DFT results

rutile VO2, rutile-type starting structure by DFT-PBE => volumetric mass density 4.612 g cm⁻³, mean nearest-neighbor separation 1.923 Å, a 4.586 Å, lattice parameter c 2.840 Å, minimum V–neighbor distance d_min 1.923 Å; vs experiment: density = 4.65 g/cm³ (C4 (rutile type)), a = 4.55, c = 2.86 Å (R)
tetragonal CaPd2P2 [I4/mmm, #139] by DFT-r2SCAN => volume 16.7 A^3/atom
trigonal TaAl5 [P-3m1, #164] by PET-MAD-S 1.6 (machine-learned potential) => volume 16.4 A^3/atom
trigonal InGa3Se2S2 [P3m1, #156] by LDA+SOC => electron effective mass m* 0.11 m_e
tetragonal CsPbF3 [I4/mcm, #140] by DFT-PBE => ΔH_f -2.53 eV atom⁻¹
tetragonal Cd5S2SeTe2 [I-4m2, #119] by AM05 => volume 29.5 A^3/atom
cubic CSi5N8 [F-43m, #216] by DFT (LDA) (remark: doubtful) => harmonic mean of the directional hole effective masses 0.710 m_e
rutile TiO2 [P42/mnm], +3.6% biaxial strain in the (001) plane by SevenNet-0 (machine-learned potential) => strain energy 24.27 meV/atom, average in-plane normal stress (+ tensile, − compressive) 9.374 GPa
hexagonal Pd2Ge [P63/mmc, #194], under 12 GPa by revPBE => volume 14.7 A^3/atom
tetragonal Pb2ZrHfO6 [P4mm, #99] by SevenNet-l3i5 (machine-learned potential) (remark: without LO-TO splitting) => highest-frequency Γ mode without LO–TO splitting 749 cm-1
PbTiO3 [I4/mcm] by DFT-PBE => calculated bandgap 1.59 eV
alpha-Ta2C by DFT-PBE => volume 14.0 A^3/atom; vs experiment: volume = 13.77 Å³/atom (293 K, diffraction)
RuPt2Te6 [C2/m] by vdW-DF-C09 => volume 24.8 A^3/atom
tetragonal Pb2HfRuO6 [I4/m, #87] by MACE-MPA-0 (machine-learned potential) (remark: without LO-TO splitting) => highest-frequency Γ mode without LO–TO splitting 721 cm-1
orthorhombic Mo2Nb3C2N3 [Amm2, #38] by SevenNet-0 (machine-learned potential) => ΔH_f -0.52 eV atom⁻¹
cubic AlSb [F-43m, #216], (001) in-plane biaxial strain of -3% by r2SCAN+rVV10 => calculated bandgap 1.15 eV; vs experiment: unstrained AlSb (F-43m): band gap = 1.63 eV (300 K)